Simulation summary

brownmillerite-type Co₂Sr₂O₅ (Ima2) / GGA-PBEsol / spin moment of cobalt: 1.92 μ_B / spin moment of oxygen: 0.15 μ_B [experiment: ordered moment = 3.12 μB (for Co, give or take 0.13, the larger of two, on the octahedral site, at 10 K, by neutron diffraction, on a powder)]
Cr₃Si (Pm3̄n) / r2SCAN0 / shear modulus (isotropic average): 74.2 GPa / isotropic Young's modulus: 181 GPa / Poisson's ratio of a randomly oriented polycrystal: 0.221 [experiment: shear modulus = 137 GPa, Young's modulus = 342 GPa (single crystal, Voigt-Reuss mean of ultrasonic elastic constants), Poisson's ratio = 0.286]
Ba (Im-3m) / MS2 / speed of sound for longitudinal waves: 2.12 km/s / vT: 1.27 km/s / ΘD: 101 K [experiment: longitudinal speed of sound = 2080 m/s (bcc, 293 K), transverse speed of sound = 1160 m/s (W type (bcc)), Debye temperature = 110 K (compiled low-temperature limit)]
Cs2Ag2TiS4 (P42/mcm) / MS2 / average volume per atom: 27.9 Å^3/atom [experiment: volume = 27.35 Å³/atom (153 K, diffraction)]
α-Nb₂C (Pnma) / AM05 / length of lattice vector a: 10.856 Å / b-axis length: 3.068 Å / cell length c: 4.945 Å
α-Bi₂Te₃ / LAK / shear modulus (isotropic average): 12.6 GPa / isotropic Young's modulus: 31.7 GPa / Poisson's ratio of a randomly oriented polycrystal: 0.254 / elastic tensor component C11: 56.7 GPa / elastic tensor component C12: 15.5 GPa / elastic tensor component C13: 12.3 GPa [experiment: shear modulus = 18 GPa (polycrystal, 300 K, resonant ultrasound), Young's modulus = 47 GPa (polycrystal, 300 K, resonant ultrasound), C11 = 68.47 GPa (single crystal, 300 K, sound velocity), C12 = 21.77 GPa (single crystal, 300 K), C13 = 27.04 GPa (single crystal, 300 K, sound velocity)]
FeOCl (Pmmn) / r2SCAN+U+rVV10 / length of lattice vector a: 3.297 Å / b-axis length: 3.779 Å / cell length c: 7.900 Å [experiment: a = 3.79 Å (on the paper's own axes)]
Ti₂Yb₂O₇ (Fd3̄m) / SCAN / computed smallest direct band-gap energy Eg,dir: 0.75 eV
CrB-type NiPr / revPBE / length of lattice vector a: 3.924 Å / b-axis length: 10.873 Å / cell length c: 4.358 Å [experiment: a = 3.831, b = 10.543, c = 4.369 Å (diffraction, on the paper's own axes)]
zinc-blende InSb (F4̄3m) / PBE+D3 / shear modulus (isotropic average): 19.9 GPa / isotropic Young's modulus: 51.5 GPa / Poisson's ratio of a randomly oriented polycrystal: 0.293 / elastic tensor component C11: 58.7 GPa / elastic tensor component C12: 32.9 GPa / elastic tensor component C13: 32.9 GPa [experiment: shear modulus = 22.1 GPa (isotropic average of measured elastic constants), Young's modulus = 61.9 GPa (zincblende, isotropic polycrystal average), Poisson's ratio = 0.298 (isotropic average of measured elastic constants), C11 = 67.2 GPa (single crystal, 298 K, adiabatic), C12 = 36.7 GPa (zincblende, 298 K)]
AlCl3 (C2/m) / r²SCAN / cohesion energy: 3.64 eV per atom [experiment: cohesive energy = 333.6 kcal/mol]
antifluorite Be₂C / GGA-PBEsol / computed smallest direct band-gap energy Eg,dir: 4.09 eV
berthierite (FeSb₂S₄) / revPBE+D3 (remark: D3 may have made this false; in its own antiferromagnetic order) / magnetization M: 0.00 μB per atom
Ga₃SmK₃B₁₂S₁₂I (P6₃22), r2SCAN-optimized structure / PBE0 (remark: 4f levels left out) / computed smallest direct band-gap energy Eg,dir: 4.17 eV [experiment: optical gap = 2.35 eV (diffuse reflectance)]
rock-salt RbCl, at the r2SCAN+rVV10 geometry / r2SCAN+rVV10 with independent particles and HSE06's gap, at 589 nm / index of refraction: 1.56 / birefringence Δn: 0.000 [experiment: refractive index = 1.494 (at 589 nm)]
Ga₂BaGe₂O₈ (P2₁/c) / r2SCANh / ε_inf: 2.77
C14 Laves phase Mn₂Hf / rVV10 / average volume per atom: 14.2 Å^3/atom [experiment: volume = 14.79 Å³/atom (diffraction)]
Cs2CuCl4 (Pnma) / revPBE+D3 / speed of sound for longitudinal waves: 2.25 km/s / vT: 1.10 km/s / ΘD: 112 K
Mn₂Ti Laves phase / vdW-DF2 / magnetization M: 0.19 μB per atom
euclase (BeAlSiO₅H) / revPBE+D3 / formation energy per atom: -2.49 eV per atom [experiment: formation enthalpy = -2533 kJ/mol (euclase, 298 K)]
Cu3N (Pm-3m) / LAK / computed bandgap energy: 0.58 eV [experiment: band gap = 1.75 eV]
Fe₂Se₃O₉ (P6₃/m) / RPBE / average volume per atom: 16.6 Å^3/atom [experiment: volume = 14.04 Å³/atom (293 K, diffraction)]
rock-salt PbSe / r2SCAN-L / average volume per atom: 29.7 Å^3/atom [experiment: volume = 28.67 Å³/atom (298 K, diffraction)]
pyrite-type MnS₂ / r2SCAN0 / length of lattice vector a: 6.113 Å [experiment: a = 6.1 Å (cubic)]